Calculations on Zr4WC5 in R-3m (-3% uniaxial strain along [0001]) with PBEsol yield a mean atomic volume of 12.0 Å^3/atom.
In the lab, unstrained Nb3Sb (Pm-3n) shows a volume of 18.24 Å³/atom (diffraction). With PET-MAD-S 1.6 (machine-learned potential), we obtain for Nb3Sb in Pm-3n (+2% uniaxial strain along [110]) a mean atomic volume of 18.7 Å^3/atom.
With rev-vdW-DF2, we obtain for Ge8S2Se5Te in Pm, #6 ([100] axis strained uniaxially by -2%) a mean atomic volume of 23.4 Å^3/atom.
With PBE, we obtain for AlAu in R-3m, #166 a mean atomic volume of 17.4 Å^3/atom.
With GFN1-xTB (tight binding), we obtain for InGa3N4 in P-4m2 (+1.2% biaxial strain in the (001) plane) a mean atomic volume of 14.0 Å^3/atom.
Calculations on Li3Mn2Si in Fd-3m, #227 with PBE yield a mean atomic volume of 15.6 Å^3/atom.
Calculations on LuTiO3Cl in C2/m, #12 ((010) plane strained biaxially by +0.8%) with PET-MAD-S 1.6 (machine-learned potential) yield a mean atomic volume of 14.6 Å^3/atom.
Experiment gives CoIn3 (P42/mnm) a volume of 20.68 Å³/atom (diffraction). Calculations on CoIn3 in P4_2/mnm, #136 with LDA yield a mean atomic volume of 19.4 Å^3/atom.